{"formula": "MgZnSSe", "sg": "#6", "case": "biaxially strained by +0.8% in the (001) plane", "xc": "PBEsol", "first-shell Mg bond distance (max.) [Å]": 2.559, "out-of-plane strain ε_⊥ for the (001) orientation [%]": -0.646}
{"formula": "Sc2LiAgS4", "sg": "#46", "xc": "MACE-MPA-0+D3(BJ) (machine-learned potential)", "remark": "without LO-TO splitting", "highest phonon wavenumber at q = 0 (without LO–TO splitting) [cm^-1]": 398}
{"formula": "AsF3", "sg": "Ama2", "xc": "HSE06+D3", "volume [Å³ per atom]": 17.1}
{"formula": "Eu2H3Cl", "sg": "#164", "case": "biaxially strained by +1.6% in the (0001) plane", "xc": "HSE06", "maximum atom-resolved spin moment [μB]": 6.716, "⟨σ_∥⟩ (tension positive) [GPa]": 1.620}
{"formula": "Cd4HgSTe4", "sg": "#160", "xc": "r2SCAN", "D_calc [g/cm³]": 5.963, "average nearest-neighbor distance [Å]": 2.749, "unit cell dimension a [Å]": 4.548, "c lattice constant [Å]": 55.63, "average distance from the Hg site to its 4 nearest neighbors [Å]": 2.820}
{"formula": "3R-LaCuO2", "case": "biaxially strained by -1.6% in the (10-10) plane", "xc": "PBEsol+D3(BJ)-ATM", "volume [Å³ per atom]": 17.1, "experiment": "unstrained LaCuO2 (R-3m): volume 18.10 Å³/atom (diffraction)"}
{"formula": "Ta4Fe2NiPdSn4", "sg": "#82", "xc": "HSEsol", "theoretical smallest direct gap [eV]": 1.454, "reciprocal of the direction-averaged inverse hole effective mass [m₀]": 1.286}
{"formula": "Cd2Cu5S7", "sg": "R3m", "xc": "PET-OMat-S (machine-learned potential)", "K_0 [GPa]": 70}
{"formula": "MnAu5", "sg": "#59", "case": "biaxially strained by -2.4% in the (100) plane", "xc": "SevenNet-0 (machine-learned potential)", "volume [Å³ per atom]": 17.4}
{"formula": "Ca3YNP2", "sg": "#71", "case": "uniaxial strain ε = -1.5% along [001]", "xc": "r2SCAN", "unit cell dimension a [Å]": 4.574, "lattice parameter b [Å]": 4.610, "c lattice constant [Å]": 14.64, "D_calc [g/cm³]": 3.066, "average nearest-neighbor distance [Å]": 2.514, "min. N–1NN distance [Å]": 2.287}
{"formula": "In5GaP4Sb2", "sg": "Pmm2", "case": "+1.6% biaxial strain in the (010) plane, other dimensions held", "xc": "M06-HF", "theoretical electronic band gap [eV]": 4.77}
{"formula": "C5H3ClN2O2", "sg": "#1", "case": "at 4 GPa", "xc": "HSE06+D3(BJ)", "theoretical electronic band gap [eV]": 3.34}